DFT results

Ga5 In1 S1 Se3 Te2, ultrathin sheet by DFT-PBEsol => avg. NN distance rNN 2.463 angstrom, geometric thickness (center to center of the outermost atoms) 5.059 angstrom, lattice parameter along the a axis 6.701 angstrom, cell parameter along the b axis 11.53 angstrom, mean nearest-neighbour (NN) distance of indium for a coordination number of 4 2.664 angstrom, mean nearest-neighbour (NN) distance of gallium for a coordination number of 4 2.498 angstrom
Ga1 In1 Se2 in R3m, ultrathin sheet, 4 layers by PBE+D3(BJ) => me* 0.15 m_0
Cs2Ni3Se4 in Fmmm, (110) surface, 8.1 Å film by DFT-PBE => computed band gap 0.00 eV
calcium cyanamide in R-3m, (11-20) slab, 7.4 Å film by PBE0@PBE => computed band gap 4.72 eV
Ga3 S4 Sb1 in I4/mmm by DFT-PBEsol => C44 18.05 GPa
CoPt3Ni2 in P4/mmm, (110) surface, 3.8 Å film by DFT (LDA) => electronic density of states near the Fermi level (within about 0.2 eV) 1.605 states/eV per atom, spin polarisation in the vicinity of the Fermi level -59.92 %, largest single-site spin moment (m_max) 1.984 μB
alpha-quartz SiO2 in P3221, (0001) surface, 9.1 Å film by DFT-PBEsol => E_vac − E_VBM 8.36 eV [measured: SiO2 (amorphous): ionisation energy = 9.4 eV]
Al2 Co1 in I4/mmm, (001) slab, 8.3 Å film by DFT-r2SCAN => γ_surf 1.83 J m-2
Al1 Ga2 N6 Sc3 in P3m1, Hg-on-Ga substitution (site 1 of 2), 1 in 6 by HSEsol (remark: doubtful: the k-mesh, or the interpolation on it, may be too coarse) => computed maximum gap around the Fermi energy 2.796 eV, total spin moment ms of the cell 0.000 μB, largest single-site spin moment (m_max) 0.000 μB
Cl1 Mg2 P1 in P-6m2, (11-20) slab, 9.0 Å film by DFT (LDA) => E_vac − E_VBM 5.23 eV
Th1 Tl3 in Pm-3m, (111) slab, 8.2 Å film by DFT-r2SCAN => avg. NN distance rNN 3.278 angstrom, vertical distance between the film's topmost and bottommost nuclei 5.848 angstrom, shortest interatomic distance 3.246 angstrom
YTaO4 in P21/c, (010) surface, 9.9 Å film by DFT-PBEsol => E_vac − E_VBM 7.40 eV
Ge1 Pt2 Si1 in P21/m by DFT-PBEsol => electronic density of states near the Fermi level (within about 0.2 eV) 0.244 states/eV per atom
Ba1 Mo1 O3 in Cmmm, Sc-on-Mo substitution, under +2% of biaxial strain in the (110) plane (on the ordered crystal's own axes), 25% Sc by SCAN => electronic density of states near the Fermi level (within about 0.4 eV) 0.266 states/eV per atom
zinc oxide, (10-10) slab, 11.4 Å film by HSE06@PBE => electron affinity (EA) 4.86 eV [measured: electron affinity = 4.6 eV ((10-10) face)]
δ′-niobium nitride by r2SCAN+rVV10 (remark: doubtful: it includes the strain energy of another functional's geometry) => enthalpy of formation -1.25 eV/atom [measured: NbN (hexagonal): formation enthalpy = -56.8 kcal/mol]